{"compound": "AlIn2N2Sb", "space_group": "P3m1, no. 156", "method": "PET-OMAD-S (machine-learned potential)", "remark": "without LO-TO splitting", "highest optical phonon frequency at Γ [cm^-1]": 540}
{"compound": "palladium ditelluride (PdTe2)", "space_group": "Pa-3, no. 205", "system": "under an applied pressure of 2 GPa", "method": "MACE-MPA-0 (machine-learned potential)", "remark": "without LO-TO splitting", "highest optical phonon frequency at Γ [cm^-1]": 149}
{"compound": "In2Cu", "space_group": "Fm-3m", "system": "+1.6% uniaxial strain along [001], other dimensions held", "method": "GGA-PBEsol", "remark": "without LO-TO splitting", "highest optical phonon frequency at Γ [cm^-1]": 155}
{"compound": "MgSb2TiS6", "space_group": "R3, no. 146", "method": "PET-OMat-S (machine-learned potential)", "remark": "without LO-TO splitting", "highest optical phonon frequency at Γ [cm^-1]": 334}
{"compound": "HgCdBr2I2", "space_group": "P-4m2, no. 115", "method": "PBE+D3(BJ)", "remark": "without LO-TO splitting", "highest optical phonon frequency at Γ [cm^-1]": 168}
{"compound": "CsPbCl2Br", "space_group": "P4/mmm", "system": "-2% uniaxial strain along [100]", "method": "GGA-PBE", "remark": "without LO-TO splitting", "highest optical phonon frequency at Γ [cm^-1]": 134}
{"compound": "ordered Ge0.5Si0.5C", "space_group": "P-6m2, no. 187", "method": "r²SCAN+D3(BJ)", "remark": "without LO-TO splitting", "highest optical phonon frequency at Γ [cm^-1]": 941}
{"compound": "dibismuth tritelluride (Bi2Te3)", "space_group": "R-3m, no. 166", "method": "PBE+D3(BJ)", "remark": "without LO-TO splitting", "highest optical phonon frequency at Γ [cm^-1]": 141, "observed": "highest zone-centre phonon = 133 cm⁻¹ (rhombohedral, 300 K, Raman)"}
{"compound": "SnS2", "system": "sheet", "method": "GGA-PBEsol", "remark": "without LO-TO splitting", "highest optical phonon frequency at Γ [cm^-1]": 357}
{"compound": "GaIn3Se3S", "system": "2D form", "method": "GGA-PBEsol", "remark": "without LO-TO splitting", "highest optical phonon frequency at Γ [cm^-1]": 298}
{"compound": "Ga3Al3As5Sb", "space_group": "P3m1", "system": "-2% biaxial strain in the (0001) plane", "method": "GGA-PBEsol", "remark": "without LO-TO splitting", "highest optical phonon frequency at Γ [cm^-1]": 376}
{"compound": "AlIn5P6", "space_group": "P-4m2, no. 115", "system": "under an applied pressure of 3 GPa", "method": "GGA-PBEsol", "remark": "without LO-TO splitting", "highest optical phonon frequency at Γ [cm^-1]": 423}
{"compound": "wurtzite cadmium monosulfide", "method": "GGA-PBE", "remark": "without LO-TO splitting", "highest optical phonon frequency at Γ [cm^-1]": 280, "observed": "CdS (F-43m): highest zone-centre phonon = 246 cm⁻¹ (film, 4.1 nm, 100 K, in situ resonant Raman)"}
{"compound": "GaIn2PAs2", "space_group": "Imm2, no. 44", "method": "PET-OMat-S (machine-learned potential)", "remark": "without LO-TO splitting", "highest optical phonon frequency at Γ [cm^-1]": 305}
{"compound": "Ge3SSeTe", "space_group": "P3m1, no. 156", "method": "PET-OMat-S (machine-learned potential)", "remark": "without LO-TO splitting", "highest optical phonon frequency at Γ [cm^-1]": 230}
{"compound": "TaFeCa2O6", "space_group": "P4/mmm, no. 123", "method": "SevenNet-0 (machine-learned potential)", "remark": "without LO-TO splitting", "highest optical phonon frequency at Γ [cm^-1]": 748}
{"compound": "ScNbH2", "space_group": "Pmmm", "method": "GGA-PBE", "remark": "without LO-TO splitting", "highest optical phonon frequency at Γ [cm^-1]": 1406}
{"compound": "ordered Hf0.25Ti0.75O2", "space_group": "P-42m, no. 111", "method": "r²SCAN", "remark": "without LO-TO splitting", "highest optical phonon frequency at Γ [cm^-1]": 795}
{"compound": "Al2RuWTi", "space_group": "I4mm, no. 107", "method": "MACE-MPA-0 (machine-learned potential)", "remark": "without LO-TO splitting", "highest optical phonon frequency at Γ [cm^-1]": 330}
{"compound": "LaSO", "space_group": "Cmce, no. 64", "system": "+1.5% uniaxial strain parallel to [100]", "method": "GGA-PBEsol", "remark": "without LO-TO splitting", "highest optical phonon frequency at Γ [cm^-1]": 502, "observed": "unstrained LaSO (Cmce): highest zone-centre phonon = 498 cm⁻¹ (powder, Raman)"}
{"compound": "B2 YRh", "space_group": "Pm-3m", "method": "GGA-PBE", "remark": "without LO-TO splitting", "highest optical phonon frequency at Γ [cm^-1]": 138}
{"compound": "AuAgCa2P2", "space_group": "P-6m2, no. 187", "method": "PET-OMat-S (machine-learned potential)", "remark": "without LO-TO splitting", "highest optical phonon frequency at Γ [cm^-1]": 258}
{"compound": "MoSeTe", "system": "2D form", "method": "AM05", "remark": "without LO-TO splitting", "highest optical phonon frequency at Γ [cm^-1]": 320}
{"compound": "cubic Laves phase Al2Ca", "system": "under an applied pressure of 1 GPa", "method": "CHGNet 0.3.0 (machine-learned potential)", "remark": "without LO-TO splitting", "highest optical phonon frequency at Γ [cm^-1]": 299}